crystal	space group	system	method	remark	result	measured
ordered Cs0.5Li0.5Br(100) surface	P4/nmm	15.7 Å film	PBE	-	electron affinity 1.7 eV	-
GaAlAsSb	R3m	(11-20) surface, 6.4 Å film	AM05	doubtful: it includes the strain energy of another functional's geometry	surface energy 0.6 J/m2	-
WMoSi4	Cmmm	(100) surface, 9.0 Å film	r2SCAN	-	surface energy 2.4 J/m2	-
15R-SiC	R3m	neutral Si-on-C antisite (site 3 of 5), 40-atom cell, Si-rich	LDA	doubtful	formation energy 4.1 eV	-
Ti3CN2(001) surface	I4/mmm	19.1 Å film	LDA	doubtful: it includes the strain energy of another functional's geometry	surface energy 1.6 J/m2	-
α-Co(0001) surface	-	10.1 Å film	WC	doubtful: it includes the strain energy of another functional's geometry	surface energy 2.5 J/m2	Co (β (HCP), P63/mmc): mean surface energy = 2.1 J/m²
LaGaO3	Imma	-	MACE-MPA-0 (machine-learned potential)	-	volume 12 Å³/atom	LaGaO3 (Pnma): volume = 11.74 Å³/atom (diffraction)
AuCu3-type LaSn3	-	-	MACE-MPA-0 (machine-learned potential)	-	highest zone-centre vibration of the computed cell 126.5 cm⁻¹	-